According to MEAM (force field), VPd3 (Pm-3m) (+0.8% biaxial strain in the (111) plane) (remark: not the ground state) has a V/N of 15 Å3/atom. In experiments on unstrained VPd3 (I4/mmm), the volume is 14.34 Å³/atom (diffraction).
According to GGA-PBEsol, trigonal PbSiC (P-3m1) has a V/N of 21 Å3/atom.
At the r²SCAN level, hexagonal K2NaBi (P6_3/mmc) shows a V/N of 40 Å3/atom.
At the HSE level, orthorhombic TaW (Cmmm) shows a V/N of 17 Å3/atom.